First-principles data

A 2D sheet of ordered InSe0.75S0.25 was studied in PET-OMAD-S (machine-learned potential) (remark: doubtful: the cell and its end members may not have kept one structure), where its energy of mixing from InSe and InS as such sheets equals 2.534 meV/atom. Within DFT-PBEsol, the (100) surface of Cd2SnSiP4 (I-4) (8.6 Å film) is found to have an ionization potential of 5.06 eV. A neutral vacancy on the Ge sublattice in GeIr2LaSi (No. 107) (calculated in a cell of 25 atoms) was studied in HLE17, where its density of states within about 0.4 eV of the Fermi level equals 0.858 states/eV per atom. Within DFT-PBEsol, Ag3Cu2 (No. 123) is found to have a volume of 14.5 Å³ per atom. The (100) surface of SnGe2Si2 (C2/m) (10.1 Å film, hydrogen-capped) was studied in DFT-PBEsol, where its surface energy relative to the bulk and H2 molecules equals 0.345 J/m². Within DFT (r2SCAN), the Mo2TaTi(110) surface (No. 63) (10.3 Å thick) is found to have a work function of 4.07 eV. Within AM05, a neutral Pd-on-Si antisite (6-fold site) in AuPd2Si4 (No. 166) (supercell size: 28 atoms, reference: pure elements) (remark: doubtful: it includes the strain energy of another functional's geometry) is found to have a defect formation energy of 0.06 eV. A substitutional Au impurity at the Ag site in stannite Ag2CdGeSe4 (1 out of 10) was studied in DFT (r2SCAN), where its lattice constant a equals 5.896 Å, its lattice constant c equals 12.16 Å, its mean distance from the doped site to its 4 nearest neighbours equals 2.602 Å and its change in volume per atom equals -0.112 %. BaCu2S2 (No. 62) was studied in hybrid DFT (HSE06), where its volume equals 19.6 Å³ per atom. Experimentally, it has a volume of 19.51 Å³/atom (diffraction). Within DFT-PBEsol, the AlGeSc(100) surface (No. 129) (3.9 Å thick) is found to have a density of states within about 0.2 eV of the Fermi level of 0.822 states/eV per atom. Within HISS, corundum-type O3V2 (No. 167) (remark: doubtful) is found to have a calculated band gap of 2.10 eV. In experiments on O3V2 (monoclinic, antiferromagnetic insulator, C2/c), the band gap is 0.75 eV (single crystal, optical conductivity). Within DFT (r2SCAN), a neutral vacancy on the Au sublattice (6-fold site) in Au3Sn3Sr (No. 59) (calculated in a cell of 28 atoms) is found to have a mean outward shift of the defect site's first shell of neighbours of -0.079 Å and a largest shift of a host atom of 0.146 Å. Cl6Cs2NaV (No. 225) was studied in hybrid DFT (HSE06), where its largest spin moment on one atom equals 1.911 μB. the InP(001) surface (No. 136) (18.7 Å thick) was studied in hybrid DFT (HSE06), where its calculated smallest direct gap equals 1.481 eV. Experimentally, bulk InP (F-43m) has a band gap of 1.34 eV (298 K). SnGeSi4N8 (Pm) was studied in DFT (r2SCAN), where its calculated widest gap near the Fermi level equals 3.337 eV and its calculated gap between filled and empty levels equals 3.337 eV. Within DFT-PBEsol, a neutral vacancy on the Sn sublattice in AgCuHgSnTe4 (No. 82) (supercell size: 32 atoms, reference: pure elements) is found to have a defect formation energy of 2.24 eV. Within DFT-PBEsol, Ir5MgSc6 (No. 71) is found to have a density of states within about 0.4 eV of the Fermi level of 0.369 states/eV per atom, a shear modulus (Hill average) of 69.07 GPa, a Young's modulus (Hill average) of 180.1 GPa, a Poisson's ratio (Hill average) of 0.304, a longitudinal speed of sound in a polycrystal of 4.861 km/s and a transverse speed of sound in a polycrystal of 2.581 km/s. the Cl6NbRb(11-20) surface (No. 148) (9.4 Å thick) was studied in DFT (LDA), where its ionization potential equals 7.38 eV. Within HSEsol, a 2D sheet of FeGeOSe (No. 29) (layer number N = 1) (remark: not the ground state) is found to have a calculated band gap of 1.68 eV. Within DFT (r2SCAN), a substitutional Si impurity at the Zn site in lithium niobate-type GeO3Zn (1 out of 8) is found to have a lattice constant a of 4.983 Å, a lattice constant c of 13.73 Å, a mean distance from the doped site to its 3 nearest neighbours of 1.801 Å and a change in volume per atom of 3.813 %. Within DFT (LDA), a 2D sheet of AlBiSe (No. 11) (2 ML) is found to have an electron affinity of 3.80 eV. Within hybrid DFT (HSE06), a substitutional Lu impurity at the Y site (15-fold site) in Mn5Si3-type Si3Y5 (1 out of 20) is found to have a density of states within about 0.4 eV of the Fermi level of 0.430 states/eV per atom. Pb8ScZr7 (No. 8) was studied in hybrid DFT (HSE06), where its calculated band gap equals 0.00 eV. Within DFT-PBEsol, AgCu9 (No. 83) is found to have a density of states within about 0.4 eV of the Fermi level of 0.279 states/eV per atom.